Computed values

Q: What does HSEsol give for TiHfPbSrO6 (I-4)?
A: The theoretical band gap is 3.81 eV.

Q: What does PBEsol give for the PdPtSi2(0 1 0) surface (P21/m) (5.3 Å film)?
A: The theoretical band gap is 0.00 eV.

Task: estimate the HSE06@PBE result for InAg3S2 (Ibam).
Answer: theoretical band gap 0.82 eV

Q: What does PBE+D3(BJ) give for a free-standing 2D crystal of Ga6Te3Se2S?
A: The theoretical band gap is 1.12 eV.

Q: What does HSE06@PBE give for MgTaNbO6 (P-421m)?
A: The theoretical band gap is 4.38 eV.

Q: What does revPBE give for the fcc Ni(1 1 0) surface (14.7 Å film)?
A: The theoretical band gap is 0.00 eV.
Experiment gives bulk Ni (Fm-3m) a band gap of 0 eV (a metal, no gap).

Q: What does HSE03 give for CuAu-ordered Ga2SbAs?
A: The theoretical band gap is 0.49 eV.
As measured, GaAs0.5Sb0.5 (alloy, F-43m) has a band gap of 0.81 eV.

Q: What does WC+SOC give for the zinc blende GaAs(1 1 0) surface (16.3 Å film)?
A: The theoretical band gap is 0.65 eV.
In the lab, bulk GaAs (F-43m) shows a band gap of 1.4 eV (300 K).

Q: What does r2SCAN+rVV10 give for Sn2MoNbS5Se3 (Cm)?
A: The theoretical band gap is 0.00 eV.

Q: What does HSE06@PBE give for the body-centered tetragonal ZnO(1 1 0) surface (5.9 Å film)?
A: The theoretical band gap is 3.25 eV.
Experiment gives bulk ZnO (hexagonal) a band gap of 3.2 eV (300 K, direct).

Q: What does HSE06@PBE give for the RbF(0 0 1) surface (Fm-3m) (10.9 Å film)?
A: The theoretical band gap is 6.80 eV.
Experimentally, bulk RbF (NaCl structure, Fm-3m) has a band gap of 10.3 eV.

Task: estimate the PBEsol result for the wurtzite GaN(10-10) surface (11.2 Å film).
Answer: theoretical band gap 1.50 eV
Experiment gives bulk GaN (P63mc) a band gap of 3.4 eV (bulk).